Formula	Symmetry	Theory	Result	expt.
orthorhombic NaCd2InSe2S2	Fmm2, no. 42	rMS-RPBEl	enthalpy of formation -0.68 eV/atom	-
tetragonal lanthanum copper oxytelluride	P4/nmm, no. 129	HSE06 hybrid DFT	theoretical smallest direct gap 2.245 eV	band gap = 2.4 eV (powder, optical measurement)